First-principles data

Compound & Symmetry & System & Theory & Remark & Result & measured \\
\hline
Sr2F3Cl & R3m & - & DFT (PBE) & - & lattice constant a 4.175 angstrom; lattice constant c 24.71 angstrom; density ρ 3.576 g/cm3; avg. NN distance rNN 2.530 angstrom; shortest interatomic distance 2.390 angstrom & - \\
β-Cl2Mg & - & 2D slab, 1-layer & PBE0 & - & theoretical VBM–CBM gap 8.11 eV & bulk Cl2Mg (R-3m): band gap 7.5 eV (estimated from Cl K X-ray emission and absorption spectra) \\
Ge2NiPt & Pmn2_1 & (100) slab, 7.2 Å slab & DFT (PBEsol) & - & density of states N(E) averaged over approximately EF ± 0.4 eV 0.505 states/eV per atom & - \\
Cu3Rh & Pm-3m & - & PET-MAD-S 1.6 (machine-learned potential) & - & enthalpy of formation 0.03 eV atom⁻¹ & - \\
NiO2Sr & Cmcm & - & HSE06 hybrid DFT & - & total magnetic moment per atom 0.00 μ_B/atom & - \\
AlPb2TaO6 & Pmm2 & neutral O vacancy (site 2 of 5), 40-atom cell, from the pure elements & DFT (PBE) & doubtful: it includes the strain energy of another functional's geometry & formation energy 4.80 eV & - \\
LiNbS3 & R3c & (11-20) slab, 6.3 Å slab & HSE06@PBE & - & ionization potential 6.66 eV & - \\
Al3Be2GaO8 & Pm & - & DFT (PBEsol) & doubtful: it includes the strain energy of another functional's geometry & enthalpy of formation -2.76 eV atom⁻¹ & - \\
CuPt-ordered AlAs2Ga & R3m & Ge_Ga center, 1 in every 7 substituted & DFT-LDA & doubtful: it includes the strain energy of another functional's geometry & ΔE_sub 1.46 eV & - \\
GaInPSb & R3m & Zn_In center, 1 in every 7 substituted & DFT (PBE) & - & ΔE_sub -0.32 eV & - \\
MgNi4S8 & R-3m & Sn_Ni center (site 2 of 2), 1 in every 8 substituted & r2SCAN meta-GGA & doubtful: it includes the strain energy of another functional's geometry & ΔE_sub -0.34 eV & - \\
GaAl2PAs2 & Imm2 & (010) surface, 6.0 Å film & PBE+SOC & - & theoretical VBM–CBM gap 0.48 eV & - \\
AgI-IV & - & 2D slab, 1-layer & PBE+D3(BJ) & - & cleaving energy 0.31 J m-2 & - \\
MgCdZn4O6 & P3m1 & neutral Zn vacancy (site 1 of 4), 36-atom cell & PBE+D3 & doubtful: the moment doesn't fit the electron count, so bands are partly filled on this k-mesh & theoretical largest energy gap near the Fermi level 0.543 eV; theoretical HOMO-LUMO energy gap ΔEHL 0.000 eV & - \\
beta-brass (CuZn) & Pm-3m & - & PET-OMAD-S (machine-learned potential) & - & atomic volume 12.3 Å3/atom & volume 12.77 Å³/atom (diffraction) \\
IrCo2NiAl4 & P4/mmm & Zn substituting for Ni, 1 in 4 & DFT-LDA & doubtful: it includes the strain energy of another functional's geometry & ΔE_sub 1.48 eV & - \\
Cd5Se6Zn & R3 & Al_Cd center (site 2 of 3), 1 in every 10 substituted & AM05 & - & ΔE_sub 0.63 eV & - \\
S2TlY & R-3m & (11-20) slab, 5.9 Å slab & vdW-DF-C09 & - & theoretical VBM–CBM gap 0.81 eV & - \\
MoS2Se2W & Cm & - & optB88-vdW & - & theoretical VBM–CBM gap 0.82 eV & MoS2Se2W (alloy, P63/mmc): optical gap 1.74 eV (nanostructure, UV-Vis absorbance) \\
NbS4W & Pm & - & DFT-LDA & - & density of states N(E) averaged over approximately EF ± 0.2 eV 0.447 states/eV per atom & - \\
rock-salt BaTe & - & (110) slab, 9.8 Å slab & HSEsol & - & E_vac − E_CBM 2.37 eV & BaTe (cubic, Fm-3m): electron affinity 1.43 eV (298 K) \\
FeMnNi & P3m1 & - & SevenNet-l3i5 (machine-learned potential) & - & polycrystalline shear modulus in the Voigt-Reuss-Hill approximation 113.0 GPa; E_VRH 287.2 GPa; elastic constant C11 362.4 GPa; elastic constant C12 126.6 GPa; elastic constant C13 103.2 GPa; elastic constant C33 494.5 GPa & FeMnNi (alloy, Fm-3m): shear modulus 76.1 GPa (293 K) \\
AlAs2In & P1 & Ti_In center (site 2 of 3), 1 in every 6 substituted & HSE06 hybrid DFT & doubtful & theoretical largest energy gap near the Fermi level 1.625 eV; theoretical HOMO-LUMO energy gap ΔEHL 1.625 eV & - \\
CuPtSn2 & P-3m1 & (10-10) slab, 10.6 Å slab & DFT-LDA & - & theoretical VBM–CBM gap 0.00 eV & - \\